First-principles data

When a Si substitutional on As in ordered Ga₀.₈₇₅Al₀.₁₂₅P₀.₇₅As₀.₂₅ in Cmm2, No. 35 (1 of 4 replaced) is calculated with DFT-LDA (remark: doubtful: it includes the strain energy of another functional's geometry), the substitution energy is 1.40 eV.

When CdZn2Se2Te in P3m1 is calculated with GGA-PBEsol, the elastic Debye temperature is 219.8 K.

We ran PBEsol+SOC on InGeGaTe3 in P3m1 and found that its density of states within about 0.4 eV of the Fermi level is 0.390 states/eV per atom.

When a free-standing 2D crystal of NiTeS in P3m1, No. 156 (1 layer thick) is calculated with r²SCAN+D3(BJ), the density of states within about 0.2 eV of the Fermi level is 0.504 states/eV per atom.

When a W substitutional on Hf in ordered Hf₀.₅Zr₀.₂₅Ti₀.₂₅N in R3̄m, No. 166 (1 of 8 replaced) is calculated with r²SCAN+D3(BJ)-ATM, the density of states within about 0.4 eV of the Fermi level is 0.336 states/eV per atom.

We ran GGA-PBEsol on a Pb substitutional on In in ordered In₀.₂₅Al₀.₇₅P in P4̄m2, No. 115 (1 of 4 replaced) and found that its calculated widest gap near the Fermi level is 0.871 eV and its calculated gap between filled and empty levels is 0.000 eV.

We ran r²SCAN on GaTi₂C (112̄0) in R3m, No. 160 (d_slab = 9.1 Å) and found that its density of states within about 0.2 eV of the Fermi level is 0.672 states/eV per atom.

In the lab, RbAuI4O12 (C2) shows a band gap of 2.5 eV. When RbAuI4O12 in C2 is calculated with HLE16, the calculated widest gap near the Fermi level is 2.053 eV and the calculated gap between filled and empty levels is 2.053 eV.

When TlRbCsCl₅ in Imm2, No. 44 is calculated with r²SCAN+rVV10, the calculated band gap is 2.75 eV.

We ran PET-OMAD-S (machine-learned potential) on ordered Ba₁.₅Sr₁.₅Sn₀.₅Ge₁.₅Pb in C2, No. 5 and found that its shear modulus (Hill average) is 16.13 GPa, its Young's modulus (Hill average) is 40.82 GPa, its highest zone-centre vibration of the computed cell is 162.3 cm⁻¹, its energy of mixing from BaSrSnGe and BaSrPbGe in the Amm2 structure is 0.164 meV/atom, its Poisson's ratio (Hill average) is 0.265 and its longitudinal speed of sound in a polycrystal is 2.939 km/s.

When neutral interstitial O in NiLiSO₄F in P1̄, No. 2 (periodic cell with 32 atoms) is calculated with ωB97X, the calculated widest gap near the Fermi level is 9.947 eV, the calculated gap between filled and empty levels is 9.947 eV, the net spin moment of the cell is 0.000 μB and the largest spin moment on one atom is 1.789 μB.

We ran r²SCAN on a neutral Bi-on-Te antisite (6-fold site) in BiTeO4 in Cc (24-atom cell, from the pure elements) (remark: doubtful) and found that its formation energy is 2.60 eV.

We ran HSE on an Au substitutional on Ni in NiMgSi in P4/nmm, No. 129 (1 of 8 replaced) and found that its substitution energy is 1.05 eV.

We ran PET-MAD-S 1.6 (machine-learned potential) on a Sc substitutional on Ta in MoTaN in P4/nmm, No. 129 (1 of 8 replaced) and found that its substitution energy is -1.94 eV.

When Ga₂ZnBa₈ (010) in C2/m, No. 12 (d_slab = 8.6 Å) is calculated with GGA-PBEsol, the work function is 2.48 eV.

When a neutral missing Cs atom in IrAgCs₂Cl₆ in Fm3̄m, No. 225 (periodic cell with 30 atoms) is calculated with GGA-PBEsol, the net spin moment of the cell is 1 μB and the largest spin moment on one atom is 0.241 μB.

When Pd₄Ni₂Co₆Fe₃ in Cm, No. 8 is calculated with EAM (force field), the volume is 12.4 Å³/atom.

When Nb₂TaCN₂ in P6̄m2, No. 187 is calculated with HSE, the density of states within about 0.4 eV of the Fermi level is 0.271 states/eV per atom.

We ran HSE on NbIrCuAl in F-43m and found that its calculated smallest direct gap is 1.497 eV.

We ran r²SCAN+rVV10 on V₃C (010) in Pnma, No. 62 (d_slab = 9.8 Å) and found that its density of states within about 0.2 eV of the Fermi level is 0.902 states/eV per atom.

When neutral interstitial O in ordered Mg₀.₅Cd₁.₅SnO₄ in Pm, No. 6 (periodic cell with 56 atoms) is calculated with HSE, the largest shift of a host atom is 0.668 Å.

We ran SCAN+rVV10 on InRh₃Mg₂ (110) in P4/mmm, No. 123 (d_slab = 6.6 Å) and found that its density of states within about 0.2 eV of the Fermi level is 0.678 states/eV per atom.

We ran DFT-LDA on ordered Hg₀.₆Zn₀.₄Te (010) in Imm2, No. 44 (d_slab = 11.2 Å) and found that its electron affinity is 4.44 eV.

We ran PET-MAD-S 1.6 (machine-learned potential) on neutral He in an interstitial position in Al₈RhY₂ in P4/mmm, No. 123 (pure-element reservoirs, 33-atom supercell) and found that its formation energy is 1.43 eV.

When a neutral V-on-Nb antisite in NbVMo2 in Fm-3m (32-atom cell, from the pure elements) is calculated with MS1 (remark: doubtful: it includes the strain energy of another functional's geometry), the formation energy is -0.06 eV.

When PtSnO₄ (110) in I4₁md, No. 109 (d_slab = 6.9 Å) is calculated with r²SCAN+rVV10, the ionization energy is 6.90 eV.

When cubic CdO₂ in Pa3̄, No. 205 is calculated with TASK, the calculated band gap is 2.73 eV.

We ran LAK on the (110) surface of SiSn in Pnnm (9.8 Å film, hydrogen-capped) (remark: doubtful: it includes the strain energy of another functional's geometry) and found that its surface energy relative to the bulk and H2 molecules is 0.364 J/m².

When PbCo₄Mn₂Sb in P4/mmm, No. 123 is calculated with SevenNet-0 (machine-learned potential), the energy of mixing from MnCo2Pb and MnCo2Sb in the Fm-3m structure is 2.253 meV/atom.

We ran r²SCAN+D3(BJ)-ATM on a neutral missing Ba atom in Ta₃Ba₄LiO₁₂ in Im3̄m, No. 229 (periodic cell with 40 atoms) and found that its calculated widest gap near the Fermi level is 3.488 eV and its calculated gap between filled and empty levels is 0.000 eV.

We ran HSE on AgSbS₃ in C2/m, No. 12 and found that its calculated band gap is 0.00 eV.

When CdCu₂GeSSe₃ (010) in Cm, No. 8 (d_slab = 8.0 Å) is calculated with AM05 (remark: doubtful: it includes the strain energy of another functional's geometry), the surface energy is 0.51 J/m2.